First-principles data

Compound	Symmetry	Case	Functional	Remark	Result	measured
CdRh3S2Th	R-3m	-	DFT-PBE	-	formation energy from the elements -0.79 eV/atom	-
LuPb	Pm-3m	-	DFT-r2SCAN	-	mean atomic volume 27.1 Å^3/atom	-
Li3LaP2	P-3m1	start: HSE06	G0W0@HSE06	-	smallest direct quasiparticle gap from G0W0 on top of HSE06 1.62 eV; smallest vertical gap relative to the band gap Eg, both from HSE06-based G₀W₀ 0.47 eV	-
Cl3Fe	P-1	-	r2SCAN+rVV10	-	mean atomic volume 22.6 Å^3/atom	Cl3Fe (R-3): volume 23.12 Å³/atom (diffraction)
Gd3Li2Mg13Ru2	P4/mmm	-	DFT-r2SCAN	-	mass per unit volume 3.75 g/cm3; formation energy ΔEcp relative to the most competing phases 30 meV atom⁻¹; cohesive energy 2.58 eV/atom; Fermi-level density of states 0.45 per eV per atom	-
Ag3Au5Se4	P-1	-	r2SCAN+rVV10	-	magnetic moment per atom 0.00 μB/atom	-
C2NU4	R-3m	-	DFT-r2SCAN	the magnetic order is undecided	largest atom-resolved magnetic moment 1.59 Bohr magnetons; Js 0.00 T; absolute spin polarisation at the Fermi level 0.0 %; lowest energy among non-FM spin configurations, referenced to FM -2.2 meV per magnetic atom	-
Ga7I5Te8	Pm	-	DFT-HSE06	-	calculated band gap 0.97 eV	-
Cs2F6Os	P-3m1	-	DFT-r2SCAN	the magnetic order is undecided	largest atom-resolved magnetic moment 1.00 Bohr magnetons; Js 0.00 T; lowest energy among non-FM spin configurations, referenced to FM 0.0 meV per magnetic atom	-
Na3VO4	P-43m	-	DFT-r2SCAN	-	magnetic moment per atom 0.00 μB/atom	-
orthorhombic perovskite GaO3Y	-	-	PBEsol, Reuss's bound at 300 K	-	BR (300 K, PBEsol) 183 GPa	-
NaBeP	P4/nmm	start: r²SCAN	GW (G0W0@r2SCAN)	-	calculated band gap 2.71 eV	-
MgSn6V6	P6/mmm	-	DFT-r2SCAN	-	formation energy from the elements -0.08 eV/atom	-
F4FeLi	I4_1md	-	r2SCAN+U	-	mass per unit volume 3.58 g/cm3; formation energy ΔEcp relative to the most competing phases 2 meV atom⁻¹	-
Cs3KCl4	P4/mmm	-	DFT-HSE06	-	calculated band gap 5.85 eV	-
Cu2DyMg	Fm-3m	-	DFT-PBE	4f moments left out	magnetic moment per atom 0.00 μB/atom	-
NaMnZnSb2	P3m1	-	DFT-r2SCAN	-	formation energy from the elements -0.29 eV/atom	-
GaCrF6	R-3	-	DFT (HSE06)	-	Eg (HSE06 starting point for G₀W₀) 5.31 eV	-
KTaS3	Cc	element: K	PBEsol, harmonic	-	lowest non-acoustic phonon frequency at Γ using the PBEsol functional (negative values denote imaginary modes) 32 1/cm; PBEsol maximum zone-center phonon frequency without the nonanalytic term 454 1/cm; minimum phonon wavenumber over wave vectors that double the unit cell (DFT-PBEsol, negative when imaginary) 22 1/cm; largest imaginary phonon frequency from PBEsol (shown as negative, 0 if none) 0 1/cm; maximum phonon frequency (PBEsol) 467 1/cm; centroid of the PBEsol phonon density of states 181 1/cm	-
CaCs2HfTe4	I-42m	-	r2SCAN+rVV10	-	mean atomic volume 41.2 Å^3/atom	-
GdMg2	Fd-3m	-	DFT-r2SCAN	-	magnetic moment per atom 0.00 μB/atom	-
B2RhTa2	P4/mbm	without spin polarization	DFT-PBE	-	formation energy from the elements -0.67 eV/atom	-
CoK2O3	Cmcm	double counting: fixed, kelvin: 600	PBEsol+DMFT at 600 K with a fixed double counting, paramagnetic	-	DMFT mass enhancement 2.9; DMFT Sommerfeld coefficient per mole of formula units 104.4 mJ/(mol K²); largest long-lived local moment along one axis in paramagnetic DMFT 1.3 Bohr magnetons; largest DMFT instantaneous on-site magnetic moment (z component) 1.99 Bohr magnetons	-
Cr2K3Se6Tl3	P-62m	-	DFT-PBE	-	mass per unit volume 4.67 g/cm3; formation energy ΔEcp relative to the most competing phases 41 meV atom⁻¹; cohesive energy 3.00 eV/atom	-